First-principles data

r²SCAN predicts that VMnRu2 (Fm-3m) has a theoretical band gap of 0.00 eV.
r²SCAN gives Os2ScSi2 (I4/mmm) a theoretical band gap of 0.00 eV.
HSE06 gives selenium(IV) oxide (Pmc21) a theoretical band gap of 5.15 eV.
HSE06 gives Cl3FSn (C2221) a theoretical band gap of 4.58 eV.
r2SCAN+rVV10 gives Cl4InTl3 (Pmm2) a theoretical band gap of 1.95 eV.
DD-RSH-CAM with spin-orbit coupling predicts that Bi3KO6 (R3) has a theoretical band gap of 2.13 eV.
HSE06 gives PON (I212121) a theoretical band gap of 6.74 eV.
HSE06 gives ilmenite silver antimonate (R-3) a theoretical band gap of 1.82 eV. Experimentally, AgSbO3 (R-3) has a band gap of 2.5 eV (ilmenite, ceramic, 300 K, spectroscopic ellipsometry).
HSE06 gives Hg2Mo2O7 (P-1) a theoretical band gap of 3.49 eV.
HSE06 gives barium monoxide (P63/mmc) a theoretical band gap of 3.48 eV. Measurements on BaO (rocksalt, Fm-3m) find a band gap of 4.0 eV.
r²SCAN predicts that CaSn2 (P63mc) has a theoretical band gap of 0.00 eV.
HSE06 gives HK3OS4W (Pmn21) a theoretical band gap of 3.27 eV.
GW (G0W0@r2SCAN) predicts that Ga3InSe6 (P1) has a theoretical band gap of 2.25 eV.
HSE06 gives Na2Se4SiZn (Pc) a theoretical band gap of 3.20 eV.
HSE06 gives Y3Sc2Ga3O12 (Ia-3d) a theoretical band gap of 5.51 eV.
r2SCAN+rVV10 predicts that Ca2IrRh3 (R-3m) has a theoretical band gap of 0.00 eV.